Direct gap: theory against experiment

ferroelectric LiTaO3. Calculations give 5.30 eV with GW (G0W0@PBE), 5.54 eV with GW (G0W0@r2SCAN), 5.54 eV with GW (G0W0@PBEsol), 3.88 eV with HLE17, on the r2SCAN structure, 3.93 eV with r2SCAN-L, 6.21 eV with PBE0, 3.73 eV with DFT (LDA) and 4.35 eV with DFT-r2SCAN. Experiment gives 4.9 eV (smallest direct gap, 298 K).

rock-salt SrTe (Fm-3m). Calculations give 3.27 eV with DFT-HSE06, 3.51 eV with GW (G0W0@PBEsol), 2.49 eV with DFT-PBE, 3.00 eV with mBJ, 2.90 eV with DFT-r2SCAN, 3.24 eV with HSE06@PBE, 3.95 eV with GW (G0W0@r2SCAN) and 2.25 eV with DFT (LDA). Experiment gives 3.6 eV (smallest direct gap, optical spectroscopy).

Cs2O (R-3m). Calculations give 2.59 eV with PBE0, 1.01 eV with DFT-PBEsol, 2.13 eV with DFT-HSE06, 3.04 eV with PBE0@PBE, 0.99 eV with DFT-PBE, 0.90 eV with DFT (LDA), 1.42 eV with GW (G0W0@PBE) and 1.24 eV with DFT-r2SCAN. Experiment gives 2.2 eV (smallest direct gap, powder, 4.2 K, optical absorption).

monoclinic Li2ZrO3 (C2/c). Calculations give 3.86 eV with DFT-PBEsol, 4.48 eV with DFT-r2SCAN, 6.35 eV with PBE0, 4.25 eV with MS2, 4.96 eV with mBJ, 3.95 eV with revPBE+D3, 3.81 eV with DFT (LDA) and 5.52 eV with DFT-HSE06. In the lab it is 5.5 eV (smallest direct gap, powder, UV-vis diffuse reflectance).

β-Li3TaO4. Calculations give 4.74 eV with revTPSS, 4.57 eV with DFT-PBEsol, 7.28 eV with GW (G0W0@r2SCAN), 6.31 eV with DFT-HSE06, 5.22 eV with DFT-r2SCAN, 5.91 eV with TASK, 6.02 eV with mTASK and 6.98 eV with PBE0. In the lab it is 4.85 eV (smallest direct gap, diffuse reflectance).

rhombohedral BiI3. Calculations give 3.94 eV with PBE0, 2.41 eV with DFT-PBEsol, 3.09 eV with DFT-HSE06, 2.35 eV with optB86b-vdW, 2.61 eV with DFT-PBE, 2.26 eV with DFT (LDA), 2.84 eV with DFT-r2SCAN and 2.32 eV with rev-vdW-DF2. In the lab it is 1.96 eV (smallest direct gap, single crystal, spectroscopic ellipsometry).

delafossite AgInO2 (R-3m). Calculations give 2.54 eV with DFT-HSE06, 1.02 eV with DFT (LDA), 1.49 eV with DFT-r2SCAN, 1.01 eV with DFT-PBEsol, 1.97 eV with GW (G0W0@PBE), 3.26 eV with PBE0, 2.26 eV with mBJ and 2.53 eV with HSE06@PBE. Measurements give 3.0 eV (smallest direct gap, 3-layer polytype, powder, diffuse reflectance).

SrGeO3 (Pm-3m). Calculations give 2.72 eV with r2SCANh, 3.31 eV with GW (G0W0@r2SCAN), 1.33 eV with DFT (LDA), 3.17 eV with HSE06+D3, 1.71 eV with DFT-r2SCAN, 3.57 eV with evGW0 from r2SCAN, 1.00 eV with DFT-PBEsol and 3.51 eV with PBE0. Measurements give 3.5 eV (smallest direct gap, cubic perovskite).